DFT (LDA) gives antiperovskite MgCNi<sub>3</sub> a mean atomic volume of 10 Å³ per atom.

DFT-PBEsol gives W3AlC2 (P63/mmc) a mean atomic volume of 12 Å³ per atom.

DFT (r2SCAN) predicts that the lanthanum iron cobalt silicide La<sub>2</sub>FeCoSi<sub>2</sub> (P-4m2, tetragonal) (-1.5% biaxial strain in the (100) plane, other dimensions held) has a calculated E<sub>g</sub> of 0.0 eV.

PBE+D3(BJ) gives Ga<sub>2</sub>TeSe (R3m, rhombohedral) a bulk modulus B<sub>0</sub> of 29 GPa.

DFT-PBE gives Sb (P4/mmm, tetragonal) a ρ<sub>calc</sub> of 6.741 g/cc, a mean nearest-neighbour (NN) spacing of 3.091 Å, a unit-cell edge length a of 3.115 Å, a c-axis lattice parameter of 3.091 Å and a mean distance d<sub>avg</sub> of the 6 nearest atoms from the Sb site of 3.107 Å. As measured, Sb (hexagonal, R-3m) has a density of 6.69 g/cm³ (293 K).

DFT (LDA) gives Ru2Co (C2/c) a ρ<sub>calc</sub> of 12.05 g/cc, a mean nearest-neighbour (NN) spacing of 2.518 Å, a unit-cell edge length a of 7.754 Å, a unit-cell parameter b of 4.497 Å, a c-axis lattice parameter of 4.916 Å and a lattice angle β of the conventional cell of 122.9 °.

MACE-MPA-0 (machine-learned potential) predicts that B2 CuPd (Pm-3m, cubic) (remark: without LO-TO splitting) has a maximum zone-center phonon frequency (no LO-TO splitting) of 197 1/cm.

DFT-PBE gives a 2D slab of SnHf<sub>2</sub>S<sub>3</sub>Se<sub>3</sub> (-3% biaxial strain in its plane) an electron affinity (EA) of 5.3 eV.

MACE-MPA-0 (machine-learned potential) gives the zirconium vanadium titanium silicide Zr<sub>3</sub>VTi<sub>4</sub>Si<sub>8</sub> (Pmm2, orthorhombic) a ΔH<sub>f</sub> of -0.5 eV/atom.

PET-MAD-S 1.6 (machine-learned potential) predicts that the cesium lead oxide Cs<sub>2</sub>PbO<sub>3</sub> (Cmc2<sub>1</sub>, orthorhombic) (-1% uniaxial strain along [001]) has a mean atomic volume of 23 Å³ per atom.

PET-OMat-S (machine-learned potential) predicts that the manganese platinum copper antimonide Mn<sub>3</sub>PtCu<sub>2</sub>Sb<sub>3</sub> (P3m1, trigonal) has a polycrystalline shear modulus in the Voigt-Reuss-Hill approximation of 30.56 GPa, a Hill-averaged Young's modulus of 81.34 GPa, a C<sub>11</sub> of 127.0 GPa, a C<sub>12</sub> of 61.64 GPa, a C<sub>13</sub> of 52.75 GPa and a C<sub>33</sub> of 133.4 GPa.

PET-OMAD-S+D3(BJ) (machine-learned potential) predicts that the tungsten molybdenum sulfide WMoS<sub>4</sub> (P-6m2, hexagonal) (remark: without LO-TO splitting) has a maximum zone-center phonon frequency (no LO-TO splitting) of 469 1/cm.

PET-OMAD-S (machine-learned potential) gives WMoN2 (P-3m1) a ΔH<sub>f</sub> of -0.5 eV/atom.

PET-OMat-S (machine-learned potential) predicts that the silver chromium sulfide AgCrS<sub>2</sub> (R3m, rhombohedral) (-3% biaxial strain in the (0001) plane) has a total energy per atom referenced to zero strain of 12.00 meV/atom and an average in-plane stress (σ<sub>xx</sub> + σ<sub>yy</sub>)/2 (tensile > 0) of -3.577 GPa.

SevenNet-0 (machine-learned potential) predicts that the yttrium lutetium scandium oxide Y<sub>2</sub>LuScO<sub>6</sub> (P3m1, trigonal) (-0.75% biaxial strain in the (0001) plane) has a mean atomic volume of 13 Å³ per atom.

DFT-PBE gives fcc Ni a C<sub>12</sub> of 161.4 GPa, a C<sub>44</sub> of 131.8 GPa and a max. atomic spin moment m<sub>s</sub> of 0.656 μ_B. As measured, it has a C12 of 150 GPa (10 MHz pulse-echo), a C44 of 124.7 GPa (single crystal, 293 K, adiabatic) and an ordered moment of 0.6 μB (fcc, for Ni, 0 K, neutron diffraction).